Simulation summary

Formula; Space group; System; Theory; Remark; Result; experiment
cubic Fr2MoCuI6; Fm-3m; -; DFT (PBEsol); "not the ground state; without LO-TO splitting"; maximum zone-center phonon frequency (no LO-TO splitting) 168 cm⁻¹; -
half-Heusler YPdSb; F-43m; -2.4% biaxial strain in the (001) plane; B3LYP; -; calculated bandgap energy 0.83 eV; -
tetragonal AgZr3; I4/mmm; -; HISS; -; cell volume per atom 21.6 Å³ per atom; AgZr3 (P4/mmm): volume 20.78 Å³/atom (diffraction)
Zn7S4TeSe2; Cm; -; Stillinger-Weber (force field); -; B0 86 GPa; -
monoclinic NiPt5Cu4Ga2; C2/m; -; PBEsol+DMFT; -; "largest screened d-shell local moment in the paramagnetic phase 0.180 Bohr magnetons; instantaneous d-shell moment (maximum over sites) 0.997 Bohr magnetons; quasiparticle mass enhancement 1.178"; -
MgZn2O3; I4/mmm; at 1.5 GPa; mBJ; -; calculated bandgap energy 3.50 eV; MgZn2O3 (alloy, P63mc): band gap 3.99 eV (film, optical transmission)
monoclinic Be2Si2P3Sb; C2; -; N12; -; electron effective mass m* 0.27 m_e; -
InRhTe2; R-3m; -; MS1; -; cell volume per atom 29.6 Å³ per atom; -
cubic VRhGe; F-43m; -; CAM-B3LYP; -; cell volume per atom 15.8 Å³ per atom; -
trigonal Hf2TiGeC4; P3m1; lattice fixed to that of Hf2TiSiC4; DD-RSH-CAM; -; calculated bandgap energy 1.52 eV; -
triclinic MgCo4Te2Se3; P1; -; AM05; doubtful: it includes the strain energy of another functional's geometry; formation enthalpy -0.19 eV/atom; -
orthorhombic Mg2SO; Cmmm; [010], [100] shear strain component = +3.6%; PET-OMAD-S+D3(BJ) (machine-learned potential); -; "strain energy Es 0.185 meV per atom; shear stress 0.309 GPa"; -
hexagonal ZrMgSi; P-6m2; -; HSE06 hybrid DFT; -; "electronic density of states near the Fermi level (within about 0.2 eV) 0.209 states/eV per atom; Fermi velocity averaged over the Fermi surface 5.301 10⁵ m/s; Hill shear modulus 52.02 GPa; isotropic Young's modulus in the Voigt–Reuss–Hill (VRH) scheme 132.8 GPa; elastic stiffness c11 185.3 GPa; elastic stiffness c12 86.77 GPa"; -
monoclinic TaTi2Mo3Al2; C2; -; r²SCAN+D3(BJ)-ATM; -; electronic density of states near the Fermi level (within about 0.2 eV) 1.042 states/eV per atom; -
tetragonal La2RhPd; P4/mmm; -; rSCAN; -; electronic density of states near the Fermi level (within about 0.2 eV) 0.526 states/eV per atom; -
orthorhombic Al3GaN2As2; Amm2; -; PBEsol+D3(BJ); -; electronic density of states near the Fermi level (within about 0.4 eV) 0.173 states/eV per atom; -